{"formula": "Ba2SrPBi", "sg": "P4/mmm", "xc": "MACE-MPA-0 (machine-learned potential)", "elastic constant C44 [GPa]": 10.14, "Poisson's ratio (Hill)": 0.305, "polycrystalline longitudinal elastic wave velocity v_l [km s⁻¹]": 3.104, "polycrystalline shear wave velocity [km s⁻¹]": 1.643, "Debye characteristic temperature from elastic data [K]": 159.4}
{"formula": "germanium monosulfide", "sg": "R3m", "case": "(0001) biaxial strain, ε = -3%", "xc": "LDA", "ΔE vs. the undeformed cell [meV per atom]": 14.72, "average of the two in-plane principal stresses (tension taken as positive) [GPa]": -4.078}
{"formula": "SnPtS2Te2", "sg": "P2/m", "case": "+1.5% biaxial strain in the (001) plane", "xc": "TPSS", "density of states within about 0.2 eV of the Fermi energy [states/eV per atom]": 0.198}
{"formula": "Co9NbTi2", "sg": "Cmmm", "case": "+3.6% strain along the [100] axis, no transverse cell relaxation", "xc": "PET-MAD-S 1.6 (machine-learned potential)", "ΔE vs. the undeformed cell [meV per atom]": 16.61, "axial stress under uniaxial loading (tensile positive) [GPa]": 12.46}
{"formula": "AlGa2O6Y", "sg": "Cm", "xc": "GGA-PBEsol", "D_calc [g/cm3]": 5.063, "mean nearest-neighbor separation [angstrom]": 1.892, "cell parameter a [angstrom]": 12.44, "lattice constant b [angstrom]": 3.165, "c lattice constant [angstrom]": 5.986, "angle β between the conventional lattice vectors a and c [deg]": 102.1}
{"formula": "ordered Ge0.5Si0.5O2", "sg": "I-4", "xc": "GGA-PBEsol", "compression modulus [GPa]": 26}
{"formula": "Cd5SSe4", "sg": "R3m", "case": "+3% biaxial strain in the (001) plane", "xc": "rSCAN", "reciprocal of the direction-averaged inverse hole effective mass [m_0]": 0.302, "ΔE vs. the undeformed cell [meV per atom]": 13.65, "average of the two in-plane principal stresses (tension taken as positive) [GPa]": 2.528}
{"formula": "MnRb2S2", "sg": "Ibam", "xc": "SevenNet-l3i5 (machine-learned potential)", "V/N [Å^3/atom]": 30.4, "lab value": "volume 29.44 Å³/atom (diffraction)"}
{"formula": "CuO2Zn", "sg": "P-4m2", "xc": "SevenNet-0 (machine-learned potential)", "min. optical phonon freq. at Γ (imag. as negative) [1/cm]": 96.09}
{"formula": "cubic perovskite strontium stannate", "xc": "PET-OMat-S (machine-learned potential)", "polycrystalline longitudinal elastic wave velocity v_l [km s⁻¹]": 6.514, "polycrystalline shear wave velocity [km s⁻¹]": 3.777, "Debye characteristic temperature from elastic data [K]": 518.9}
{"formula": "Ba4Zr3TaO12", "sg": "Im-3m", "xc": "LDA", "density of states within about 0.4 eV of the Fermi energy [states/eV per atom]": 0.145}
{"formula": "AlInMgO4", "sg": "R3m", "case": "pressurized to 1.5 GPa", "xc": "r²SCAN", "V/N [Å^3/atom]": 11.0}
{"formula": "BaO6SrTi2", "sg": "Fm-3m", "xc": "revPBE", "calculated VBM–CBM gap [eV]": 1.85, "lab value": "Ba0.5Sr0.5TiO3 (alloy, Pm-3m): optical gap 3.05 eV (film, spin-coated at 5500 rpm on Si(100), annealed 850 C, reflectance Tauc plot)"}
{"formula": "Cd5S6Zn", "sg": "Cm", "xc": "r²SCAN", "average distance from the Zn site to its 4 nearest neighbors [angstrom]": 2.357}
{"formula": "AgGdSi2", "sg": "C2/m", "xc": "PBE+U", "heat of formation [eV per atom]": -0.33}
{"formula": "cesium lead triiodide", "sg": "I4/mcm", "case": "ε_[100] = +2.4%, uniaxial", "xc": "rSCAN", "electron effective mass [m_0]": 0.19}
{"formula": "CrO3V", "sg": "R32", "case": "(0001) biaxial strain, ε = +1%", "xc": "PBE+U", "net magnetization [μ_B/atom]": 0.00}
{"formula": "pyrite iron(II) disulfide", "sg": "Pa-3", "xc": "GGA-PBE", "compression modulus [GPa]": 157, "lab value": "bulk modulus 147.4 GPa (pyrite, adiabatic)"}
{"formula": "Cu3NbTi", "sg": "I4mm", "case": "shear strain of +2.25% between the [110] and [001] directions", "xc": "LDA", "density of states within about 0.2 eV of the Fermi energy [states/eV per atom]": 0.667, "highest spin moment of any atom [μ_B]": 0.000}
{"formula": "MoS4Zr", "sg": "Cmmm", "case": "pressurized to 1 GPa", "xc": "GGA-PBEsol", "V/N [Å^3/atom]": 20.1}
{"formula": "Ge4S3Se4Te", "sg": "P3m1", "case": "constrained to the Pt4TeS3Se4 lattice", "xc": "GGA-PBE", "density of states within about 0.4 eV of the Fermi energy [states/eV per atom]": 0.410}
{"formula": "CdLi2Sb2Sr", "sg": "Pmc21", "xc": "GGA-PBEsol", "electron effective mass [m_0]": 0.11}
{"formula": "CGe5Si2", "sg": "P3m1", "case": "+3% strain along the [11-20] axis, no transverse cell relaxation", "xc": "GGA-PBEsol", "mean nearest-neighbor separation [angstrom]": 2.269, "shortest C–neighbor distance in the first coordination shell [angstrom]": 2.020, "longest C–neighbour distance in the first coordination sphere [angstrom]": 2.309}
{"formula": "Ca3FNiO4", "sg": "I4/mcm", "xc": "PBE+U", "cell parameter a [angstrom]": 6.415, "c lattice constant [angstrom]": 11.07}
{"formula": "LiNbO2S", "sg": "Cc", "case": "(001) biaxial strain, ε = +2.25%", "xc": "SevenNet-0 (machine-learned potential)", "ΔE vs. the undeformed cell [meV per atom]": 3.915, "average of the two in-plane principal stresses (tension taken as positive) [GPa]": 1.897}
{"formula": "Si2GeSn", "sg": "P3m1", "case": "-1% biaxial strain in the (0001) plane", "xc": "GGA-PBE", "ΔE vs. the undeformed cell [meV per atom]": 2.573, "average of the two in-plane principal stresses (tension taken as positive) [GPa]": -1.563}
{"formula": "Mg5O6Zn", "sg": "P31m", "xc": "GGA-PBEsol", "cell parameter a [angstrom]": 5.680, "c lattice constant [angstrom]": 5.091, "D_calc [g/cm3]": 3.302, "mean nearest-neighbor separation [angstrom]": 1.971, "shortest Zn–neighbor distance in the first coordination shell [angstrom]": 1.984, "longest Zn–neighbour distance in the first coordination sphere [angstrom]": 1.996}
{"formula": "Mg3Pb3S4Se2", "sg": "Cm", "xc": "PBE0@PBE", "calculated VBM–CBM gap [eV]": 1.99}
{"formula": "LaO6RuSr2", "sg": "R-3", "case": "(11-20) biaxial strain, ε = -1.5%", "xc": "PBE0@PBE", "net magnetization [μ_B/atom]": 0.30}
{"formula": "C2SiTi", "sg": "P3m1", "xc": "WC", "calculated direct band gap [eV]": 1.308}
{"formula": "aluminum nitride", "case": "shear strain of +3.38% between the [1-100] and [0001] directions", "xc": "rSCAN", "calculated VBM–CBM gap [eV]": 4.61, "lab value": "unstrained AlN (wurtzite, P63mc): band gap 6.2 eV (298 K)"}
{"formula": "ordered Mg0.75Zn0.25O", "sg": "R-3m", "xc": "GGA-PBE", "D_calc [g/cm3]": 4.313, "mean nearest-neighbor separation [angstrom]": 2.127, "cell parameter a [angstrom]": 3.022, "c lattice constant [angstrom]": 29.55, "shortest Zn nearest-neighbor distance [angstrom]": 2.166}